First-principles data

We ran SCAN on RhPdNi2Ga2 (P4mm) and found that its density of electronic states g(E) within roughly 0.2 eV on either side of the Fermi level is 0.711 states/eV per atom.
We ran PET-OMat-S (machine-learned potential) on CoPd2Ni2 (I4mm) and found that its bulk modulus B is 176 GPa.
When CoNi2Cu3Al6 (Pm) (+4.5% equibiaxial strain in (001)) is calculated with DFT (LDA), the magnetization M is 0.00 μ_B/atom.
When Rb2NiBrCl2I (Amm2) is calculated with DFT-HSE06, the average electron effective mass is 1.08 mₑ.
We ran DFT (LDA) on BaGa2Se4 (Cccm) (+1.5% equibiaxial strain in (010)) and found that its average electron effective mass is 0.39 mₑ.
Experiment gives C5H5NO3 (P-1) a volume of 10.03 Å³/atom (293 K, diffraction). When C5H5NO3 (P-1) is calculated with rVV10, the average volume per atom is 9.3 A^3/atom.
We ran DFT-r2SCAN on GeC (P3m1) (at 4 GPa) and found that its average electron effective mass is 0.45 mₑ.
When unstrained Au3Cu (cP4, Pm-3m) is measured, a = 3.985 Å. When Au3Cu (Pm-3m) (+1% biaxial strain in the (111) plane) is calculated with DFT-r2SCAN, the lattice parameter a is 4.022 Å, the crystallographic density D_x is 16.70 g/cm³, the average nearest-neighbor distance is 2.822 Å, the minimum first-shell distance around Cu is 2.822 Å, the largest Cu–ligand distance in the first coordination shell is 2.866 Å and the out-of-plane strain normal to (111) is -1.349 %.
When CsPbCO3F (P-6m2) is calculated with WC, the ΔH_f is -1.82 eV atom⁻¹.
We ran DFT-PBEsol on TaP (I41md) (-1% [001] uniaxial strain) and found that its E_strained − E_unstrained is 1.274 meV per atom and its longitudinal stress in uniaxial tension (+) or compression (−) is -2.483 GPa.
We ran DFT (LDA) on BiAlB2O6 (C2) (+1.12% shear strain between [100] and [010]) (remark: doubtful) and found that its direction-averaged hole mass m_h (harmonic mean) is 1.924 mₑ.
We ran DFT-PBEsol on BaSrO4 (C2/m) and found that its bulk modulus B is 59 GPa.